[PET-MAD-S 1.6+D3(BJ) (machine-learned potential)] zinc-blende AlP, +2.25% [001]/[110] shear strain: κl,avg (300 K) = 122.2 W m⁻¹ K⁻¹, average lattice thermal conductivity of the isotopically pure crystal at 300 K = 122.2 W m⁻¹ K⁻¹ [expt.: unstrained AlP (F-43m): thermal conductivity = 0.9 W/(cm K) (300 K)]
[PET-OMAD-S (machine-learned potential)] zinc-blende CdTe [No. 216], +3% (001) biaxial strain: κl,avg (300 K) = 6.023 W m⁻¹ K⁻¹, in-plane (⊥ c) lattice thermal conductivity at 300 K = 6.186 W m⁻¹ K⁻¹, c-axis lattice thermal conductivity at 300 K = 5.697 W m⁻¹ K⁻¹, average lattice thermal conductivity of the isotopically pure crystal at 300 K = 6.147 W m⁻¹ K⁻¹ [expt.: unstrained CdTe (F-43m): thermal conductivity = 0.06 W/(cm K) (300 K), thermal conductivity = 7.5 W/(m K) (300 K); unstrained CdTe (zincblende, F-43m): thermal conductivity = 0.06 W/(cm K), or 6 W/(m K)]
[DFT (PBEsol)] zinc-blende GaAs [F-43m]: κl,avg (300 K) = 36.26 W m⁻¹ K⁻¹, average lattice thermal conductivity of the isotopically pure crystal at 300 K = 37.00 W m⁻¹ K⁻¹ [expt.: thermal conductivity = 0.46 W/(cm K) (300 K)]
[PET-OMAD-S (machine-learned potential)] antifluorite Na2O: κl,avg (300 K) = 6.701 W m⁻¹ K⁻¹, average lattice thermal conductivity of the isotopically pure crystal at 300 K = 6.702 W m⁻¹ K⁻¹
[PET-OMat-S (machine-learned potential)] 2H delafossite AgAlO2, at 8 GPa: κl,avg (300 K) = 50.84 W m⁻¹ K⁻¹, in-plane (⊥ c) lattice thermal conductivity at 300 K = 55.23 W m⁻¹ K⁻¹, c-axis lattice thermal conductivity at 300 K = 42.06 W m⁻¹ K⁻¹, average lattice thermal conductivity of the isotopically pure crystal at 300 K = 51.67 W m⁻¹ K⁻¹
[PET-OMAD-S (machine-learned potential)] AgScO2 [P63/mmc]: κl,avg (300 K) = 16.53 W m⁻¹ K⁻¹, in-plane (⊥ c) lattice thermal conductivity at 300 K = 14.76 W m⁻¹ K⁻¹, c-axis lattice thermal conductivity at 300 K = 20.07 W m⁻¹ K⁻¹, average lattice thermal conductivity of the isotopically pure crystal at 300 K = 16.58 W m⁻¹ K⁻¹
[PET-OMAD-S (machine-learned potential)] ZnO [No. 216]: κl,avg (300 K) = 50.82 W m⁻¹ K⁻¹, average lattice thermal conductivity of the isotopically pure crystal at 300 K = 56.34 W m⁻¹ K⁻¹ [expt.: ZnO (P63mc): thermal conductivity = 60 W/(m K) (300 K)]
[DFT (PBEsol)] antifluorite Li2S: κl,avg (300 K) = 13.48 W m⁻¹ K⁻¹, average lattice thermal conductivity of the isotopically pure crystal at 300 K = 14.06 W m⁻¹ K⁻¹
[PET-OMAD-S (machine-learned potential)] cubic SrF2: κl,avg (300 K) = 7.599 W m⁻¹ K⁻¹, average lattice thermal conductivity of the isotopically pure crystal at 300 K = 7.609 W m⁻¹ K⁻¹ [expt.: thermal conductivity = 8 W/(m K) (295 K)]
[PET-MAD-S 1.6+D3(BJ) (machine-learned potential)] Ca3PCl3 [No. 221]: κl,avg (300 K) = 4.550 W m⁻¹ K⁻¹, average lattice thermal conductivity of the isotopically pure crystal at 300 K = 4.630 W m⁻¹ K⁻¹
[PET-MAD-S 1.6 (machine-learned potential)] Ga2AlAs3 [No. 119], +0.75% uniaxial deformation along [100]: κl,avg (300 K) = 32.06 W m⁻¹ K⁻¹, in-plane (⊥ c) lattice thermal conductivity at 300 K = 35.88 W m⁻¹ K⁻¹, c-axis lattice thermal conductivity at 300 K = 24.44 W m⁻¹ K⁻¹, average lattice thermal conductivity of the isotopically pure crystal at 300 K = 32.63 W m⁻¹ K⁻¹
[PET-OMat-S (machine-learned potential)] Cd2SSe [P-4m2]: κl,avg (300 K) = 11.45 W m⁻¹ K⁻¹, in-plane (⊥ c) lattice thermal conductivity at 300 K = 11.63 W m⁻¹ K⁻¹, c-axis lattice thermal conductivity at 300 K = 11.08 W m⁻¹ K⁻¹, average lattice thermal conductivity of the isotopically pure crystal at 300 K = 11.81 W m⁻¹ K⁻¹
[DFT (PBEsol)] rock-salt BaS [Fm-3m]: κl,avg (300 K) = 7.293 W m⁻¹ K⁻¹, average lattice thermal conductivity of the isotopically pure crystal at 300 K = 7.330 W m⁻¹ K⁻¹
[PET-MAD-S 1.6 (machine-learned potential)] wurtzite GaN [No. 186], at 8 GPa: κl,avg (300 K) = 264.9 W m⁻¹ K⁻¹, in-plane (⊥ c) lattice thermal conductivity at 300 K = 259.1 W m⁻¹ K⁻¹, c-axis lattice thermal conductivity at 300 K = 276.6 W m⁻¹ K⁻¹, average lattice thermal conductivity of the isotopically pure crystal at 300 K = 356.3 W m⁻¹ K⁻¹ [expt.: GaN (P63mc): thermal conductivity = 2 W/(cm K) (single crystal, 1e+18 carriers per cm³, in the basal plane, 298 K, n-type, laser flash), thermal conductivity = 2 W/(cm K) (single crystal, 1e+18 carriers per cm³, along c, 298 K, n-type, laser flash); GaN (wurtzite, P63mc) at ambient pressure: thermal conductivity = 2.3 W/(cm K) (298 K)]
[PET-MAD-S 1.6 (machine-learned potential)] rock-salt SrTe, at 2 GPa: κl,avg (300 K) = 12.78 W m⁻¹ K⁻¹, average lattice thermal conductivity of the isotopically pure crystal at 300 K = 13.20 W m⁻¹ K⁻¹
[PET-OMat-S (machine-learned potential)] wurtzite AlN [No. 186], +1% (0001) biaxial strain: κl,avg (300 K) = 239.1 W m⁻¹ K⁻¹, in-plane (⊥ c) lattice thermal conductivity at 300 K = 246.2 W m⁻¹ K⁻¹, c-axis lattice thermal conductivity at 300 K = 224.7 W m⁻¹ K⁻¹, average lattice thermal conductivity of the isotopically pure crystal at 300 K = 239.3 W m⁻¹ K⁻¹ [expt.: unstrained AlN (P63mc): thermal conductivity = 180 W/(m K) (substrate ceramic); unstrained AlN (hexagonal, P63mc): thermal conductivity = 285 W/(m K); unstrained AlN (wurtzite, P63mc): thermal conductivity = 2.85 W/(cm K) (300 K, highest measured value)]